Relaxed structures from a DFT study of Bi on As's site in As2Se3 (P21/c)

They can include metastable forms and reference structures, such as a clean host or a free molecule. Learned potentials proposed many of the starting structures, and made any amorphous part.

A periodic cell (As47BiSe72, charge +2), relaxed in r2SCAN+rVV10:
120
Lattice="0.1042 9.9959 12.0943 -0.1042 9.9959 -12.0943 -12.9675 9.9959 -0.0064" pbc="T T T"
Se -2.431 12.065 -10.617
Se -6.444 15.906 -10.244
As -11.352 17.995 -9.264
As -3.756 13.166 -8.891
Se -13.033 20.741 -8.027
Se -4.343 10.966 -7.867
Se -12.742 16.983 -7.525
Se -8.427 17.005 -7.511
Se -6.608 13.842 -7.257
Se -2.231 13.842 -7.15
Bi -2.008 11.294 -6.228
As -6.055 11.81 -6.167
As -10.306 21.724 -6.188
As -2.76 8.117 -5.923
As -11.348 18.226 -5.94
As -7.022 18.226 -5.916
Se -2.014 6.133 -4.847
Se -10.726 16.195 -4.846
Se -6.397 16.186 -4.842
Se -2.011 16.191 -4.827
Se -8.859 12.979 -4.58
Se -4.624 12.977 -4.593
Se -8.869 22.91 -4.577
Se -4.234 9.033 -4.21
Se -12.886 19.11 -4.234
Se -8.541 19.085 -4.192
Se -4.207 19.073 -4.196
Se -12.652 23.672 -3.814
As -4.845 6.928 -3.185
As -0.48 7.002 -3.183
As -9.144 16.978 -3.184
As -4.809 16.97 -3.185
As -0.454 17.062 -3.187
As -10.156 21.758 -2.883
As -5.97 11.925 -2.817
As -10.286 11.976 -2.847
As -1.517 12.331 -2.831
As -5.918 21.936 -2.846
Se -11.114 23.9 -2.016
Se -2.222 4.108 -1.858
Se -10.847 14.104 -1.856
Se -6.517 14.049 -1.824
Se -2.306 14.257 -1.634
Se -6.216 7.972 -1.464
Se -1.928 7.964 -1.474
Se -10.54 18.007 -1.462
Se -6.208 17.987 -1.463
Se -1.88 18.035 -1.467
Se -4.249 11.175 -1.281
Se -0.052 1.223 -1.16
Se -0.265 11.096 -1.198
Se -8.722 11.185 -1.177
Se -8.664 21.187 -1.118
Se -4.366 21.199 -1.146
As -3.732 3.289 -0.138
As -8.074 13.232 -0.121
As -3.837 13.192 -0.062
As -12.37 13.28 -0.132
As -7.984 23.278 -0.139
As -12.629 23.042 0.007
As -4.812 6.754 0.14
As -0.502 6.763 0.128
As -9.155 16.753 0.133
As -4.812 16.759 0.132
As -0.491 16.753 0.102
As -9.138 26.766 0.121
Se -8.492 8.811 1.188
Se -4.175 8.808 1.186
Se -12.854 18.817 1.179
Se -8.491 18.796 1.189
Se -4.139 18.797 1.191
Se -12.831 28.779 1.175
Se -6.698 11.983 1.485
Se -2.369 11.979 1.503
Se -10.981 12.051 1.467
Se -11.081 21.957 1.476
Se -6.641 22.053 1.488
Se -1.999 15.873 1.821
Se -10.662 25.881 1.81
Se -2.001 5.917 1.864
Se -10.68 15.924 1.85
Se -6.322 15.91 1.856
As -11.246 18.048 2.835
As -2.579 17.973 2.843
As -6.921 8.025 2.856
As -2.61 8.03 2.865
As -6.926 18.017 2.858
As -12.454 12.961 3.209
As -8.091 13.016 3.208
As -3.767 13.011 3.241
As -8.099 23.045 3.185
As -12.423 23.049 3.257
Se -8.702 10.892 4.189
Se -4.336 10.885 4.221
Se -0.02 10.918 4.222
Se -8.658 20.918 4.172
Se -4.022 16.939 4.544
Se -4.009 7.002 4.587
Se -12.632 17.041 4.578
Se -8.339 17.01 4.574
Se -10.903 13.776 4.896
Se -6.515 13.774 4.883
Se -2.177 13.798 4.884
Se -10.8 23.813 4.868
As -5.856 11.72 5.931
As -10.163 21.755 5.919
As -1.535 11.749 5.951
As -2.597 8.218 6.175
As -6.925 18.225 6.166
As -11.242 18.302 6.154
Se -6.305 16.169 7.224
Se -10.542 16.258 7.195
Se -4.445 12.961 7.513
Se -0.128 12.991 7.531
Se -8.396 19.121 7.897
Se -12.75 19.162 7.867
As -9.002 17.017 8.902
As -1.522 11.974 9.264
Se -6.415 14.079 10.212
Se -10.426 18.009 10.62

A periodic cell (As23BiSe36, charge -2), relaxed in r2SCAN+rVV10 with forces of up to 0.16 eV/Å left:
60
Lattice="0 9.9959 0 0.1042 0 12.0943 12.9675 0 0.0064" pbc="T T T"
As 3.736 6.826 0.125
As 8.043 6.778 0.113
As 12.345 6.766 0.073
Se 0.036 8.795 1.161
Se 8.726 8.812 1.179
Se 4.37 8.863 1.201
Se 2.015 2.01 1.493
Se 6.303 2.021 1.497
Se 10.597 2.02 1.476
Se 10.842 5.845 1.796
Se 2.225 5.91 1.816
Se 6.504 5.933 1.838
As 10.252 7.948 2.845
As 1.609 8.018 2.819
As 5.957 8.051 2.855
As 9.2 3.191 3.124
As 0.503 2.946 3.205
As 4.925 3.067 3.227
Se 12.989 0.768 4.103
Se 4.324 0.934 4.241
Se 8.703 0.846 4.367
Se 8.796 7.016 4.546
Se 0.238 6.986 4.564
Se 4.576 7.056 4.596
Se 10.761 3.933 4.699
Se 6.526 3.822 4.839
Se 2.069 3.787 4.868
As 7.137 1.717 5.947
As 2.768 1.767 5.931
Bi 11.147 1.521 6.01
As 1.603 8.288 6.146
As 10.225 8.254 6.129
As 6.042 8.264 6.177
Se 2.316 6.248 7.208
Se 10.817 6.098 7.299
Se 6.62 6.183 7.287
Se 4.173 3.027 7.51
Se 8.54 3.025 7.515
Se 12.927 3.056 7.598
Se 8.74 9.126 7.768
Se 12.999 9.077 7.808
Se 4.501 9.127 7.877
As 8.213 6.891 8.93
As 12.416 6.872 8.859
As 3.868 7.028 8.887
As 2.781 2.024 9.254
As 7.135 2.044 9.261
As 11.533 2.086 9.274
Se 2.267 4.134 10.303
Se 6.541 4.153 10.28
Se 10.89 4.175 10.285
Se 2.433 8.034 10.598
Se 6.797 8.012 10.608
Se 11.083 8.001 10.572
Se 0.097 1.212 10.931
Se 4.378 1.206 10.899
Se 8.689 1.23 10.898
As 0.737 3.245 11.999
As 5.018 3.236 11.984
As 9.366 3.263 11.997

A periodic cell (As23BiSe36, charge +2), relaxed in HSE06 with forces of up to 0.16 eV/Å left:
60
Lattice="0 9.9959 0 0.1042 0 12.0943 12.9675 0 0.0064" pbc="T T T"
As 3.758 6.796 0.111
As 8.105 6.765 0.122
As 12.429 6.777 0.084
Se 0.043 8.811 1.145
Se 8.773 8.805 1.142
Se 4.409 8.822 1.159
Se 1.873 2.021 1.462
Se 6.262 2.07 1.468
Se 10.617 2.072 1.476
Se 10.911 5.922 1.789
Se 2.216 5.955 1.782
Se 6.567 5.965 1.819
As 10.315 8.005 2.805
As 1.657 8.061 2.778
As 5.974 8.062 2.815
As 0.454 2.985 3.244
As 4.835 3.073 3.161
As 9.302 3.19 3.188
Se 12.972 0.78 4.091
Se 4.274 0.953 4.138
Se 8.698 1.006 4.181
Se 8.903 6.972 4.504
Se 0.3 7.066 4.53
Se 4.595 7.068 4.541
Se 2.07 3.787 4.841
Se 6.434 3.84 4.799
Se 10.817 3.84 4.918
Bi 10.992 1.301 5.832
As 2.772 1.758 5.858
As 7.013 1.812 5.865
As 10.278 8.095 6.135
As 6.015 8.229 6.141
As 1.681 8.307 6.097
Se 6.605 6.188 7.206
Se 11.069 6.154 7.246
Se 2.378 6.295 7.165
Se 4.196 2.905 7.48
Se 8.439 2.951 7.451
Se 8.809 8.981 7.84
Se 0.14 9.159 7.778
Se 4.534 9.107 7.863
Se 0.47 3.72 8.301
As 8.18 6.908 8.877
As 3.911 7.027 8.872
As 12.581 7.083 8.875
As 2.928 1.75 9.181
As 7.182 1.878 9.238
As 11.624 2.353 9.24
Se 1.993 3.862 10.077
Se 6.63 4.005 10.205
Se 10.795 4.26 10.415
Se 6.827 7.94 10.592
Se 2.507 8.015 10.584
Se 11.135 7.995 10.583
Se 8.899 1.194 10.782
Se 12.826 1.134 10.892
Se 4.417 1.19 10.938
As 5.091 3.273 11.9
As 0.474 3.094 12.049
As 9.26 3.228 11.967

A periodic cell (As23BiSe36), relaxed in HSE06 with forces of up to 0.12 eV/Å left:
60
Lattice="0 9.9959 0 0.1042 0 12.0943 12.9675 0 0.0064" pbc="T T T"
As 12.436 6.746 0.133
As 3.796 6.754 0.146
As 8.125 6.762 0.151
Se 0.104 8.785 1.17
Se 4.441 8.803 1.17
Se 8.785 8.81 1.165
Se 1.986 2.074 1.484
Se 6.202 2.052 1.484
Se 10.507 2.071 1.479
Se 2.275 5.945 1.848
Se 10.913 5.944 1.841
Se 6.604 5.963 1.859
As 1.679 8.05 2.835
As 10.336 8.047 2.839
As 6.007 8.068 2.841
As 0.516 2.964 3.205
As 4.803 3.057 3.197
As 9.1 3.096 3.166
Se 0.057 0.802 4.1
Se 4.246 0.952 4.203
Se 8.537 0.976 4.18
Se 8.917 7.058 4.549
Se 0.317 7.045 4.574
Se 4.631 7.068 4.572
Se 10.657 3.863 4.801
Se 2.041 3.788 4.88
Se 6.367 3.833 4.861
As 2.718 1.76 5.909
As 7.012 1.796 5.892
Bi 11.25 1.578 6
As 1.704 8.233 6.184
As 6.015 8.24 6.2
As 10.32 8.164 6.183
Se 11.019 6.142 7.222
Se 2.359 6.191 7.218
Se 6.667 6.191 7.224
Se 4.11 2.955 7.521
Se 8.427 2.959 7.505
Se 12.855 3.021 7.659
Se 8.841 9.019 7.897
Se 0.182 9.059 7.888
Se 4.5 9.059 7.904
As 8.225 6.929 8.901
As 12.563 6.949 8.885
As 3.913 6.952 8.891
As 7.05 1.951 9.248
As 2.73 1.972 9.256
As 11.469 2.022 9.341
Se 6.477 4.058 10.234
Se 2.213 4.082 10.269
Se 10.801 4.099 10.315
Se 2.523 7.942 10.615
Se 6.848 7.94 10.617
Se 11.176 7.955 10.604
Se 4.314 1.201 10.908
Se 8.619 1.203 10.906
Se 12.997 1.236 11.009
As 4.947 3.245 11.939
As 9.239 3.248 11.954
As 0.708 3.283 11.993

A periodic cell (As23BiSe36, charge -2), relaxed in HSE06 with forces of up to 0.13 eV/Å left:
60
Lattice="0 9.9959 0 0.1042 0 12.0943 12.9675 0 0.0064" pbc="T T T"
As 7.963 6.707 0.102
As 3.764 6.778 0.143
As 12.372 6.763 0.097
Se 8.678 8.744 1.128
Se 0.031 8.782 1.193
Se 4.367 8.802 1.228
Se 2.044 2.026 1.498
Se 6.34 2.03 1.483
Se 10.592 2.055 1.467
Se 2.212 5.922 1.803
Se 10.855 5.878 1.778
Se 6.482 5.874 1.886
As 1.628 8.018 2.826
As 10.216 7.962 2.794
As 5.918 7.983 2.891
As 9.157 3.118 3.134
As 0.574 2.891 3.234
As 5 3.071 3.219
Se 0.055 0.752 4.149
Se 8.664 0.941 4.248
Se 4.484 0.927 4.333
Se 8.802 7.016 4.507
Se 0.281 7.011 4.57
Se 4.548 7.026 4.622
Se 10.71 3.891 4.741
Se 6.584 3.852 4.793
Se 2.128 3.712 4.881
As 2.86 1.704 5.933
As 7.164 1.734 5.94
Bi 11.169 1.578 6.026
As 10.154 8.276 6.103
As 1.664 8.231 6.16
As 6.017 8.286 6.166
Se 2.333 6.212 7.23
Se 10.813 6.209 7.227
Se 6.586 6.175 7.294
Se 4.198 2.977 7.529
Se 8.563 3.068 7.472
Se 12.915 3.01 7.63
Se 8.606 9.219 7.591
Se 0.097 9.046 7.83
Se 4.484 9.087 7.868
As 12.413 6.939 8.83
As 8.128 6.863 8.915
As 3.915 6.974 8.883
As 7.183 2.09 9.219
As 2.832 1.992 9.269
As 11.548 2.03 9.317
Se 2.282 4.086 10.304
Se 10.914 4.106 10.325
Se 6.6 4.179 10.265
Se 6.731 7.908 10.604
Se 2.498 7.958 10.604
Se 11.089 7.959 10.588
Se 4.423 1.202 10.892
Se 8.698 1.241 10.877
Se 0.127 1.198 10.951
As 0.771 3.224 12.002
As 5.084 3.227 11.97
As 9.34 3.258 11.965

A periodic cell (As23BiSe36, charge +2), relaxed in DD-RSH-CAM with forces of up to 0.18 eV/Å left:
60
Lattice="0 9.9959 0 0.1042 0 12.0943 12.9675 0 0.0064" pbc="T T T"
As 3.758 6.799 0.112
As 8.104 6.766 0.123
As 12.429 6.779 0.085
Se 0.042 8.812 1.146
Se 8.773 8.806 1.143
Se 4.408 8.823 1.161
Se 1.874 2.02 1.462
Se 6.26 2.069 1.467
Se 10.614 2.071 1.476
Se 10.911 5.924 1.79
Se 2.216 5.958 1.782
Se 6.566 5.967 1.819
As 10.314 8.007 2.805
As 1.655 8.062 2.779
As 5.973 8.063 2.816
As 0.456 2.984 3.244
As 4.835 3.074 3.16
As 9.303 3.191 3.188
Se 12.974 0.781 4.091
Se 4.274 0.955 4.137
Se 8.695 1.008 4.18
Se 8.905 6.971 4.505
Se 0.3 7.064 4.531
Se 4.596 7.067 4.542
Se 2.07 3.789 4.839
Se 6.432 3.842 4.798
Se 10.818 3.84 4.915
Bi 10.992 1.3 5.836
As 2.771 1.76 5.856
As 7.011 1.814 5.863
As 10.278 8.093 6.136
As 6.015 8.227 6.142
As 1.681 8.305 6.097
Se 6.604 6.186 7.208
Se 11.07 6.152 7.247
Se 2.378 6.294 7.166
Se 8.44 2.951 7.448
Se 4.194 2.905 7.479
Se 8.809 8.977 7.84
Se 0.141 9.156 7.778
Se 4.535 9.105 7.863
Se 0.473 3.723 8.302
As 8.178 6.906 8.879
As 3.91 7.027 8.873
As 12.579 7.082 8.876
As 2.929 1.748 9.18
As 7.184 1.878 9.236
As 11.628 2.356 9.24
Se 1.993 3.859 10.076
Se 6.631 4.003 10.204
Se 10.794 4.259 10.416
Se 6.828 7.941 10.593
Se 2.509 8.017 10.584
Se 11.137 7.997 10.584
Se 8.901 1.194 10.78
Se 12.826 1.133 10.892
Se 4.417 1.188 10.937
As 5.091 3.271 11.898
As 0.475 3.093 12.049
As 9.259 3.227 11.966

A periodic cell (As23BiSe36), relaxed in DD-RSH-CAM:
60
Lattice="0 9.9959 0 0.1042 0 12.0943 12.9675 0 0.0064" pbc="T T T"
As 12.436 6.748 0.134
As 3.796 6.756 0.147
As 8.125 6.764 0.152
Se 0.104 8.786 1.171
Se 4.441 8.804 1.171
Se 8.784 8.811 1.166
Se 1.985 2.072 1.483
Se 6.201 2.05 1.484
Se 10.505 2.07 1.478
Se 2.275 5.947 1.848
Se 10.914 5.946 1.842
Se 6.604 5.965 1.86
As 10.335 8.048 2.839
As 1.678 8.05 2.835
As 6.006 8.069 2.842
As 0.518 2.965 3.203
As 4.804 3.057 3.196
As 9.101 3.096 3.165
Se 0.058 0.804 4.099
Se 4.246 0.954 4.203
Se 8.534 0.979 4.178
Se 8.919 7.057 4.549
Se 0.318 7.043 4.574
Se 4.633 7.067 4.572
Se 10.658 3.865 4.798
Se 2.041 3.789 4.879
Se 6.367 3.835 4.859
As 2.718 1.763 5.908
As 7.011 1.798 5.891
Bi 11.246 1.576 6.003
As 1.704 8.231 6.185
As 6.015 8.238 6.201
As 10.32 8.161 6.185
Se 11.019 6.14 7.224
Se 2.359 6.19 7.219
Se 6.667 6.19 7.225
Se 4.109 2.957 7.52
Se 8.424 2.961 7.505
Se 12.856 3.025 7.661
Se 8.841 9.017 7.898
Se 0.182 9.056 7.888
Se 4.5 9.057 7.904
As 8.224 6.928 8.901
As 12.562 6.949 8.886
As 3.912 6.952 8.891
As 7.051 1.95 9.248
As 2.732 1.971 9.255
As 11.471 2.023 9.341
Se 6.476 4.056 10.234
Se 2.213 4.08 10.269
Se 10.8 4.098 10.315
Se 2.525 7.944 10.616
Se 6.849 7.942 10.618
Se 11.178 7.956 10.605
Se 4.314 1.2 10.906
Se 8.62 1.201 10.904
Se 12.997 1.234 11.008
As 4.947 3.243 11.938
As 9.238 3.246 11.952
As 0.708 3.281 11.992

A periodic cell (As23BiSe36, charge -2), relaxed in DD-RSH-CAM with forces of up to 0.11 eV/Å left:
60
Lattice="0 9.9959 0 0.1042 0 12.0943 12.9675 0 0.0064" pbc="T T T"
As 7.966 6.712 0.103
As 3.762 6.781 0.143
As 12.371 6.766 0.098
Se 8.678 8.748 1.131
Se 0.031 8.784 1.194
Se 4.366 8.804 1.229
Se 2.045 2.024 1.498
Se 6.337 2.029 1.484
Se 10.589 2.053 1.468
Se 2.211 5.925 1.804
Se 10.855 5.879 1.778
Se 6.482 5.879 1.882
As 1.626 8.019 2.827
As 10.217 7.963 2.795
As 5.915 7.985 2.892
As 9.159 3.122 3.134
As 0.576 2.892 3.233
As 5 3.075 3.218
Se 0.057 0.754 4.146
Se 4.484 0.93 4.334
Se 8.665 0.945 4.252
Se 8.804 7.017 4.508
Se 0.282 7.009 4.57
Se 4.549 7.023 4.622
Se 10.712 3.893 4.739
Se 6.585 3.853 4.79
Se 2.129 3.713 4.88
As 2.86 1.706 5.933
As 7.159 1.737 5.938
Bi 11.168 1.576 6.027
As 10.154 8.271 6.107
As 1.664 8.229 6.16
As 6.014 8.283 6.167
Se 2.333 6.21 7.231
Se 10.813 6.204 7.229
Se 6.582 6.173 7.293
Se 4.197 2.978 7.529
Se 8.561 3.065 7.471
Se 12.917 3.017 7.629
Se 8.604 9.204 7.6
Se 0.097 9.044 7.829
Se 4.484 9.084 7.868
As 12.411 6.938 8.831
As 8.127 6.864 8.912
As 3.912 6.973 8.884
As 7.184 2.088 9.218
As 2.833 1.992 9.269
As 11.553 2.032 9.314
Se 2.283 4.083 10.305
Se 10.914 4.104 10.326
Se 6.599 4.175 10.266
Se 6.735 7.912 10.603
Se 2.498 7.96 10.604
Se 11.091 7.962 10.588
Se 0.128 1.197 10.949
Se 4.424 1.201 10.89
Se 8.7 1.24 10.875
As 0.772 3.221 12.002
As 5.083 3.224 11.969
As 9.341 3.255 11.965
